Simulation summary

When LuRu (Pm-3m) is measured, a = 3.329 Å (diffraction). With r2SCAN, we obtain for LuRu (Pm-3m) a D_calc of 12.53 g/cm^3, an average nearest-neighbour interatomic distance of 2.875 angstrom, an a-axis lattice constant of 3.320 angstrom and an average nearest-neighbor distance at the 8-coordinate Lu site of 2.875 angstrom.
Calculations on SrMgZrVO6 (F-43m) with r2SCAN yield a D_calc of 4.712 g/cm^3, an average nearest-neighbour interatomic distance of 2.093 angstrom, an a-axis lattice constant of 7.903 angstrom and an average nearest-neighbor distance at the 12-coordinate Mg site of 2.795 angstrom.
With r2SCAN, we obtain for Ba6Zn2CdIn3 (Immm) a D_calc of 5.249 g/cm^3, an average nearest-neighbour interatomic distance of 3.625 angstrom and an average nearest-neighbor distance at the 8-coordinate Cd site of 3.679 angstrom.
Calculations on Cs2WO3 (P-62c) with PBEsol yield a D_calc of 4.930 g/cm^3, an average nearest-neighbour interatomic distance of 2.213 angstrom, an a-axis lattice constant of 6.853 angstrom, a lattice constant c of 8.242 angstrom and an average nearest-neighbor distance at the 3-coordinate W site of 1.786 angstrom.
Calculations on TaWIrRh5 (Amm2) with r2SCAN yield a D_calc of 15.57 g/cm^3, an average nearest-neighbour interatomic distance of 2.696 angstrom, an a-axis lattice constant of 4.380 angstrom, a lattice constant b of 5.487 angstrom, a lattice constant c of 9.512 angstrom and an average nearest-neighbor distance at the 12-coordinate Rh site of 2.723 angstrom.
Calculations on PdPtCoTe6 (P312) with PBEsol yield a D_calc of 8.916 g/cm^3, an average nearest-neighbour interatomic distance of 2.573 angstrom, an a-axis lattice constant of 6.857 angstrom, a lattice constant c of 5.150 angstrom and an average nearest-neighbor distance at the 6-coordinate Co site of 2.541 angstrom.
Calculations on MnCu5Sb (P4/mmm) with PBEsol yield a D_calc of 8.285 g/cm^3, an average nearest-neighbour interatomic distance of 2.549 angstrom, an a-axis lattice constant of 3.567 angstrom, a lattice constant c of 7.791 angstrom and an average nearest-neighbor distance at the 8-coordinate Sb site of 2.710 angstrom.
Calculations on Sr2Mg2ZnAu3Al4 (Cm) with r2SCAN yield a D_calc of 6.345 g/cm^3, an average nearest-neighbour interatomic distance of 2.772 angstrom, an a-axis lattice constant of 16.91 angstrom, a lattice constant b of 4.448 angstrom, a lattice constant c of 7.729 angstrom and an angle β between the conventional lattice vectors a and c of 117.2 deg.
With r2SCAN, we obtain for Cd3Zn3S2Te4 (Pm) a D_calc of 5.393 g/cm^3, an average nearest-neighbour interatomic distance of 2.554 angstrom, an a-axis lattice constant of 7.516 angstrom, a lattice constant b of 4.302 angstrom, a lattice constant c of 10.55 angstrom and an angle β between the conventional lattice vectors a and c of 90.26 deg.
With rVV10, we obtain for FeTeBr (R3m) (remark: not the ground state) a D_calc of 5.937 g/cm^3, an average nearest-neighbour interatomic distance of 2.580 angstrom, an a-axis lattice constant of 3.696 angstrom, a lattice constant c of 18.68 angstrom and an average nearest-neighbor distance at the 6-coordinate Fe site of 2.587 angstrom.
Calculations on Mg3Pt2Al4 (C2/m) with r2SCAN yield a D_calc of 6.218 g/cm^3, an average nearest-neighbour interatomic distance of 2.600 angstrom, an a-axis lattice constant of 9.682 angstrom, a lattice constant b of 4.373 angstrom, a lattice constant c of 8.323 angstrom and an angle β between the conventional lattice vectors a and c of 120.1 deg.
With r2SCAN+D3(BJ), we obtain for Hf3SnS5Se3 (P3m1) a D_calc of 6.169 g/cm^3, an average nearest-neighbour interatomic distance of 2.587 angstrom, an a-axis lattice constant of 3.685 angstrom, a lattice constant c of 24.07 angstrom and an average nearest-neighbor distance at the 6-coordinate Sn site of 2.673 angstrom.
Calculations on Y3GeC (Pm-3m) with r2SCAN yield a D_calc of 5.245 g/cm^3, an average nearest-neighbour interatomic distance of 2.604 angstrom, an a-axis lattice constant of 4.809 angstrom and an average nearest-neighbor distance at the 12-coordinate Ge site of 3.401 angstrom.
Calculations on Rh2Al3 (Fddd) with r2SCAN yield a D_calc of 6.842 g/cm^3, an average nearest-neighbour interatomic distance of 2.505 angstrom, an a-axis lattice constant of 4.835 angstrom, a lattice constant b of 8.720 angstrom, a lattice constant c of 13.21 angstrom and a shortest Rh nearest-neighbor distance of 2.496 angstrom.
Calculations on MgHg2Te3 (P-3m1) with r2SCAN yield a D_calc of 8.014 g/cm^3, an average nearest-neighbour interatomic distance of 3.006 angstrom, an a-axis lattice constant of 4.289 angstrom, a lattice constant c of 10.51 angstrom and an average nearest-neighbor distance at the 6-coordinate Mg site of 2.981 angstrom.
Calculations on Sc3Sb2Te (C2/c) with r2SCAN yield a D_calc of 5.479 g/cm^3, an average nearest-neighbour interatomic distance of 2.914 angstrom, an a-axis lattice constant of 7.215 angstrom, a lattice constant b of 12.51 angstrom, a lattice constant c of 7.210 angstrom and an angle β between the conventional lattice vectors a and c of 109.5 deg.
With r2SCAN, we obtain for Mg2SnSe4 (Fd-3m) a D_calc of 4.636 g/cm^3, an average nearest-neighbour interatomic distance of 2.606 angstrom, an a-axis lattice constant of 11.15 angstrom and an average nearest-neighbor distance at the 4-coordinate Se site of 2.667 angstrom.
With PBEsol, we obtain for ErAlH6 (R-3m) a D_calc of 5.210 g/cm^3, an average nearest-neighbour interatomic distance of 1.786 angstrom, an a-axis lattice constant of 6.127 angstrom, a lattice constant c of 5.892 angstrom and an average nearest-neighbor distance at the 12-coordinate Er site of 2.241 angstrom.
With PBEsol, we obtain for UAg2Si2 (P4/nmm) a D_calc of 9.349 g/cm^3, an average nearest-neighbour interatomic distance of 2.595 angstrom and an avg. 1NN shell distance (Ag site) of 2.508 angstrom.
With PBEsol, we obtain for Mo7Pt (P4/mmm) a D_calc of 11.70 g/cm^3, an average nearest-neighbour interatomic distance of 2.692 angstrom, an a-axis lattice constant of 4.427 angstrom, a lattice constant c of 6.275 angstrom and an avg. 1NN shell distance (Mo site) of 2.835 angstrom.
With r2SCAN, we obtain for Mg8TiSi3Se16 (Pm) a D_calc of 4.000 g/cm^3, an average nearest-neighbour interatomic distance of 2.416 angstrom, an a-axis lattice constant of 6.273 angstrom, a lattice constant b of 7.837 angstrom, a lattice constant c of 13.43 angstrom and an angle β between the conventional lattice vectors a and c of 90.06 deg.
With r2SCAN, we obtain for Ti8AgAuAl6 (I4/mmm) a D_calc of 5.449 g/cm^3, an average nearest-neighbour interatomic distance of 2.813 angstrom, an a-axis lattice constant of 3.993 angstrom, a lattice constant c of 32.47 angstrom and an average nearest-neighbor distance at the 12-coordinate Al site of 2.830 angstrom.
Calculations on Ca3MgGa16 (Pm) with PBEsol yield a D_calc of 5.314 g/cm^3, an average nearest-neighbour interatomic distance of 2.645 angstrom, an a-axis lattice constant of 6.094 angstrom, a lattice constant b of 5.880 angstrom, a lattice constant c of 10.99 angstrom and an angle β between the conventional lattice vectors a and c of 90.04 deg.
Calculations on WAsS5 (C2/c) with r2SCAN yield a D_calc of 4.397 g/cm^3, an average nearest-neighbour interatomic distance of 2.249 angstrom, an a-axis lattice constant of 7.474 angstrom, a lattice constant b of 10.68 angstrom, a lattice constant c of 8.757 angstrom and an angle β between the conventional lattice vectors a and c of 115.0 deg.